| crystal | symmetry | case | functional | remark | result | experiment |
|---|---|---|---|---|---|---|
| Tl2PdF3Br | Amm2 | - | HSE06 hybrid DFT | - | calculated minimum vertical band gap 2.933 eV | - |
| β-cristobalite SiO2 | Fd-3m, no. 227 | +4.5% uniaxial deformation along [111], cell otherwise fixed | PBE0@PBE | - | calculated minimum vertical band gap 7.660 eV | unstrained SiO2 (P42/mnm): optical gap = 8.75 eV (single crystal, 290 K, optical absorption threshold) |
| In2O3 | C2/m, no. 12 | (001)-plane biaxial strain: -3% | GW (G0W0 from r2SCAN) | - | calculated minimum vertical band gap 1.994 eV | unstrained In2O3 (Ia-3): band gap = 2.7 eV |
| SrSiCl6 | Fm-3m, no. 225 | - | HSEsol+SOC | - | calculated minimum vertical band gap 3.973 eV | - |
| HfSn2TiS8 | C2/m, no. 12 | (001)-plane biaxial strain: +3.6% | r2SCANh | - | calculated minimum vertical band gap 0.690 eV | - |
| CBr4 | C2/c, no. 15 | at 8 GPa | HSE12s | - | calculated minimum vertical band gap 3.886 eV | - |
| Kr | Fm-3m | at 4 GPa | rVV10 | - | calculated minimum vertical band gap 7.106 eV | Kr (solid, Fm-3m) at ambient pressure: band gap = 11.7 eV (20 K, optical absorption) |
| Ag2SnSe2Te | Cmc21, no. 36 | at 0.5 GPa | HSE06 hybrid DFT | - | calculated minimum vertical band gap 0.857 eV | - |
| Li2SrGeSe4 | I-42m, no. 121 | at 1 GPa | GAM | - | calculated minimum vertical band gap 1.480 eV | - |
| Li2TlAsS4 | I-42m, no. 121 | +1.5% (100) biaxial strain, out-of-plane dimension fixed | DD-r2SCANH | - | calculated minimum vertical band gap 3.051 eV; median photon energy of the optical transitions 7.206 eV | - |
| ordered Sn0.5Si0.5N | Ima2, no. 46 | at 5 GPa | GW (G0W0 from r2SCAN) | - | calculated minimum vertical band gap 2.088 eV | - |
| Ga3Se2S | P3m1, no. 156 | (0001)-plane biaxial strain: -0.75% | HSE06+D3 | - | calculated minimum vertical band gap 2.184 eV; directionally averaged hole effective mass (harmonic mean) 0.442 m₀; elastic strain energy 1.176 meV atom⁻¹; average of the two in-plane principal stresses (tension taken as positive) -0.965 GPa | - |
| MgZn3S2Se2 | Cmm2 | - | PBEsol+D3 | - | calculated minimum vertical band gap 1.730 eV | - |
| Ga2SSe2 | C2/m, no. 12 | - | evGW@r2SCAN | - | calculated minimum vertical band gap 1.585 eV | - |
| C10H10Fe | P21/c, no. 14 | at 1 GPa | HSEsol | - | calculated minimum vertical band gap 4.855 eV | - |
| Ba3ZnAs2O | P4/mmm, no. 123 | - | HSE06 hybrid DFT | - | calculated minimum vertical band gap 1.116 eV | - |
| Ag2AlGaS4 | I-4, no. 82 | - | HSE06@PBE | - | calculated minimum vertical band gap 2.691 eV | - |
| SnBrCl | Cmmm, no. 65 | - | HSE06@PBE | - | calculated minimum vertical band gap 2.568 eV | - |
| K4Li2AlGaP4 | I222 | - | mTASK | - | calculated minimum vertical band gap 3.446 eV | - |
| C6H14N2 | P21/c, no. 14 | +2.25% (001) biaxial strain, out-of-plane dimension fixed | DD-PBE0 | - | calculated minimum vertical band gap 7.959 eV | - |
| Pb2HgSnS4 | R-3m, no. 166 | - | GW (G0W0 from r2SCAN) | - | calculated minimum vertical band gap 0.669 eV | - |
| NaO2I | C2/c, no. 15 | - | HSEsol | - | calculated minimum vertical band gap 1.924 eV; median photon energy of the optical transitions 6.221 eV | - |
| MgCd3Zn2Se6 | Cm, no. 8 | - | HSE06 hybrid DFT | doubtful: the differences between the cells may be largely numerical noise or rounding | calculated minimum vertical band gap 1.963 eV | - |
| BiScO3 | R3m, no. 160 | - | B3LYP | - | calculated minimum vertical band gap 3.122 eV | - |
| K2PbBr6 | I4/m | - | DFT (PBEsol) | - | calculated minimum vertical band gap 0.765 eV | - |
| Ba2WO5 | Pnma, no. 62 | (001)-plane biaxial strain: +0.5% | HSE06 hybrid DFT | - | calculated minimum vertical band gap 4.367 eV; elastic strain energy 0.171 meV atom⁻¹; average of the two in-plane principal stresses (tension taken as positive) 0.663 GPa | unstrained Ba2WO5 (Pnma): band gap = 3.9 eV (powder, UV-vis diffuse reflectance) |
| Si2N2O | Cmc21 | +2.4% shear strain between [100] and [001] | DFT-LDA | - | calculated minimum vertical band gap 5.155 eV | - |
| H2TeNF5 | P21 | at 1.5 GPa | GW (G0W0 from HSE06) | - | calculated minimum vertical band gap 7.018 eV | - |
| Rb2TiWN4 | I-4, no. 82 | in the K2TiWN4 lattice | r2SCAN+SOC | - | calculated minimum vertical band gap 2.330 eV | - |
| orthorhombic KAlO2 | - | (001)-plane biaxial strain: -1.6% | r2SCAN+rVV10 | - | calculated minimum vertical band gap 5.055 eV | - |
| C7H4BrNO | P21, no. 4 | - | r2SCAN+D3(BJ)-ATM | - | calculated minimum vertical band gap 2.800 eV | - |
| BeAu2SiTeSe3 | P1, no. 1 | - | DSH | - | calculated minimum vertical band gap 1.868 eV | - |